DFT-HSE06 gives a (111) slab of Ga6 La2 Ni1 (Fm-3m) (slab thickness = 15.3 Å) (remark: doubtful: it includes the strain energy of another functional's geometry) a γ_surf of 1.2 J m⁻².
DFT-r2SCAN gives Ag2CdGeS4 (Pna21) an a of 13.82 Å, a b-axis length of 8.041 Å and a cell length c of 6.637 Å. In the lab, Ag2CdGeS4 (Pna21) shows a = 13.742, b = 8.037, c = 6.591 Å (single crystal, single-crystal X-ray diffraction, on the paper's own axes).
DFT-r2SCAN gives a (110) slab of Al1 La1 Lu2 O6 (Pmn2_1) (slab thickness = 9.3 Å) an E_vac − E_VBM of 4.3 eV.
DFT-r2SCAN predicts that a (001) slab of B20 MnSi (slab thickness = 4.5 Å) has a total magnetic moment per atom of 1.3 μ_B/atom.
DFT-PBEsol gives Sr5Ca (P-62m) an enthalpy of formation of 0.0 eV per atom.
OFR2 gives Mn at the Ni position (Mn(Ni)) in Hf1 Ni4 Pt1 (F-43m) (1 of 16 replaced) an average DOS within approximately ±0.4 eV of the Fermi level of 0.993 states/eV per atom, a spin polarisation in the vicinity of the Fermi level of 0.88 %, a net spin magnetic moment per cell of 3.619 Bohr magnetons and a largest single-site spin moment (m_max) of 3.054 Bohr magnetons.
DFT-PBEsol predicts that In2 Nb1 Rh3 (P4/mmm) has a bulk modulus K of 193 GPa.
r2SCAN+SOC gives C7 Nb3 Ta1 Ti3 (R3m) an enthalpy of formation of -0.9 eV per atom.
DFT-HSE06 gives Nb substituting for Zr in Ba2ZrTiO6 (Fm-3m) (1 in 4) (remark: doubtful) a net spin magnetic moment per cell of 0.500 Bohr magnetons and a largest single-site spin moment (m_max) of 0.094 Bohr magnetons.
MACE-MPA-0 (machine-learned potential) gives C5 Nb4 V1 (C2/m) a shear modulus (VRH average) of 177.5 GPa, a Young's modulus E in the Hill approximation of 448.2 GPa, a polycrystalline Poisson's ratio ν (Hill average) of 0.262, a longitudinal sound velocity vl (polycrystalline) of 8.693 km s⁻¹, a transverse elastic wave velocity in the polycrystal of 4.934 km s⁻¹ and a ΘD (elastic) of 734.6 K.
DFT-PBEsol gives In substituting for Mg in MgYNiCu (F-43m) (1 in 8) an average DOS within approximately ±0.4 eV of the Fermi level of 0.662 states/eV per atom.
DFT-PBEsol gives YPd (P21/m) (remark: doubtful: it relaxed to a cell whose proportions differ from the given one's by over 8%) a cell volume per atom of 22 Å³ per atom.